DFT results

NiGeP3 (Cc), (010) surface, 10.6 Å film | HSE06 (remark: doubtful: it includes the strain energy of another functional's geometry) | surface energy γ 0.66 J/m2
(11-20)-oriented NaRb$_{2}$As surface (P6$_{3}$/mmc), 10.8 Å film | PBEsol | EA 2.47 eV
FeOCl-type ZrNCl, atomically thin sheet, 1 layer | TM | EA 4.56 eV
Zn$_{3}$PdY$_{3}$Ge$_{2}$ (P31m), neutral Zn on the Ge site, 54-atom cell, from the pure elements | LDA (remark: doubtful: it includes the strain energy of another functional's geometry) | E$_{f}$ 1.42 eV
Al$_{2}$AgLiS$_{4}$ (I-4) | r2SCAN | incompressibility 58 GPa
(010)-oriented ordered Cs$_{0.5}$K$_{0.5}$C surface (Pnma), 5.9 Å film | PET-MAD-S 1.6+D3(BJ) (machine-learned potential) | surface energy γ 0.33 J/m2
Pt$_{2}$B (P6$_{3}$/mmc), Au-for-Pt substitution, 1 in 16 | AM05 | N(E) within ~0.4 eV of E$_{F}$ 0.464 states/eV per atom
SnTeS$_{4}$ (Pmn2$_{1}$), atomically thin sheet, 2 layers | PBEsol+D3(BJ) | EA 5.18 eV
(11-20)-oriented AlZnPdBa surface (R3m), 10.9 Å film | TASK | E$_{vac}$ − E$_{F}$ 2.24 eV
(100)-oriented RuCr$_{4}$ surface (I4/m), 12.8 Å film | PBEsol | surface energy γ 3.29 J/m2
(010)-oriented Pd$_{3}$Co$_{3}$Fe surface (Imm2), 3.5 Å film | HSE06 (remark: doubtful) | E$_{vac}$ − E$_{F}$ 4.47 eV
RhNiCuGa, (110) film, about 8 Å thick, with Au for the outermost Cu | HSE06 | calculated bandgap energy 0.00 eV
TiBaO$_{3}$ (C222$_{1}$) | r2SCANh | calculated largest eigenvalue gap in the neighborhood of the Fermi level 3.339 eV | calculated E$_{LUMO}$ − E$_{HOMO}$ 3.339 eV; vs experiment: TiBaO3 (perovskite, P4mm): band gap 3.3 eV (approximate)
CuRu$_{2}$Ti$_{3}$ (P4/mmm) | PBEsol | lowest ω$_{opt}$(Γ) (< 0 if imaginary) 104.1 cm-1
Sb$_{2}$Se (P-3m1) | OFR2 | calculated E$_{LUMO}$ − E$_{HOMO}$ 0.000 eV
3R-GaSe, vanadium-for-Ga substitution (site 2 of 2), 7.14% V | rVV10 | calculated largest eigenvalue gap in the neighborhood of the Fermi level 0.485 eV | calculated E$_{LUMO}$ − E$_{HOMO}$ 0.485 eV; vs experiment: undoped GaSe (R3m): band gap 2.0 eV